Computed values

| compound | space group | case | method | remark | result | experiment |
|---|---|---|---|---|---|---|
| LaScOS2 | P4/nmm | - | vdW-DF2 | - | calculated smallest direct gap 0.468 eV | - |
| PdAuSb2 | P-3m1 | at p = 4 GPa | DFT-r2SCAN | - | calculated band-gap energy 0.00 eV | - |
| BaMgNH | P63mc | - | DFT-PBEsol | - | formation energy per atom -0.48 eV atom⁻¹ | - |
| TiWGe | P4/nmm | - | DFT-PBEsol | - | average DOS within approximately ±0.2 eV of the Fermi level 0.726 states/eV per atom | - |
| krypton (Kr) | Fm-3m | - | DFT-r2SCAN | doubtful | hole effective mass (harmonic mean over directions) 2.971 mₑ | - |
| LaIr2Al2 | I4/mmm | - | SevenNet-l3i5 (machine-learned potential) | - | formation energy per atom -0.84 eV atom⁻¹ | - |
| In3TeSeS2 | P-1 | P-1 order with 60% unlike pairs | PET-MAD-S 1.6 (machine-learned potential) | - | volume 25.5 Å³ per atom | - |
| NiAg8In5 | Amm2 | at p = 20 GPa | DFT-PBEsol | - | calculated band-gap energy 0.00 eV | - |
| SrTa2As2O11 | Cm | - | DFT-r2SCAN | doubtful | hole effective mass (harmonic mean over directions) 2.202 mₑ | - |
| Ag2Zn2AlGaSe6 | P1 | ε_[010] = -4.5%, uniaxial | DFT-r2SCAN | - | me* 0.13 mₑ | - |
| AuPdCo6In4 | P3m1 | - | DFT-r2SCAN | - | formation energy per atom 0.08 eV atom⁻¹ | - |
| In4S2Se3Te | Pm | at p = 3 GPa | r²SCAN+D3(BJ) | - | longest Se–X distance (X = first-shell neighbor) 2.672 angstrom; volume change -8.075 % | - |
| La2CdZnP2O2 | P-4m2 | - | sX-LDA | - | calculated band-gap energy 1.53 eV | - |
| MoCo4Ga3 | I4/mmm | - | PET-OMat-S (machine-learned potential) | - | GH 73.64 GPa; aggregate Young's modulus Y (VRH) 193.1 GPa; elastic stiffness c11 289.4 GPa; elastic stiffness c12 93.84 GPa; elastic stiffness c13 133.5 GPa; elastic stiffness c33 233.3 GPa | - |
| CaZn | Cmcm | sheared by +1.2% between the [100] and [010] axes | BEEF-vdW | - | average DOS within approximately ±0.2 eV of the Fermi level 0.836 states/eV per atom; strain energy Es 0.178 meV atom⁻¹; shearing stress (τ) 0.177 GPa | - |
| SnGeSTe | Pm | ε_[010] = -1.5%, uniaxial | r²SCAN0 | - | calculated smallest direct gap 1.803 eV | - |
| K2CdSnI6 | R3 | +2% biaxial strain in the (0001) plane, other dimensions held | DFT-PBEsol | - | hole effective mass (harmonic mean over directions) 0.688 mₑ; strain energy Es 4.431 meV atom⁻¹; average of the two in-plane principal stresses (tension taken as positive) 0.861 GPa | - |
| CdPbF6 | R-3 | - | rev-vdW-DF2 | - | calculated smallest direct gap 1.727 eV | - |
| InAl3AsSb3 | R3m | - | OFR2 | - | volume 28.8 Å³ per atom | - |
| SiO2 | P6222 | - | DFT-r2SCAN | - | formation energy per atom -3.05 eV atom⁻¹ | SiO2 (crII): formation enthalpy -910.7 kJ/mol (298.15 K, crystalline, low-temperature phase) |
| Sn2VReS8 | Imm2 | - | HSE06+D3(BJ) | - | formation energy per atom -0.51 eV atom⁻¹ | - |
| Pb6SSeTe4 | Cm | (100) biaxial strain, ε = -2% | GFN1-xTB (tight binding) | - | volume 27.2 Å³ per atom | - |
| GeSn3S7Se | R3m | on the lattice of HfSn3S7Se | ωB97X | - | calculated band-gap energy 5.83 eV | - |
| Cd3Zn2Se2Te3 | R3m | - | Stillinger-Weber (force field) | without LO-TO splitting | ω_max(Γ) 293 1/cm | - |
| CuCo2IO6 | R3 | - | DFT-PBEsol | - | net spin moment 0.39 μB/atom | - |
| wurtzite SnC | P63mc | - | DFT-HSE06 | - | calculated band-gap energy 1.80 eV | - |
| NiAs-type magnesium telluride | - | ε_[1-100] = +0.5%, uniaxial | DFT-HSE06 | - | me* 0.27 mₑ | - |
| M'-yttrium orthotantalate | - | sheared by +2.4% between the [010] and [001] axes | DD-r²SCANH | - | calculated band-gap energy 6.67 eV | YTaO4 (P2/c): optical gap 5.1 eV (at an unstated temperature, from absorption and luminescence, on a powder) |
| Na2AgCl | Cmcm | - | DFT-r2SCAN | - | volume 24.1 Å³ per atom | - |
| Hf2ZrTiSi4 | Pm | - | WC | doubtful: it includes the strain energy of another functional's geometry | formation energy per atom -0.88 eV atom⁻¹ | - |
| SrCaCuN | Cmcm | - | DFT-PBEsol | - | calculated band-gap energy 0.00 eV | - |
| Cs2BaSn2Te4 | C2/m | - | DFT-PBEsol | - | formation energy per atom -0.90 eV atom⁻¹ | - |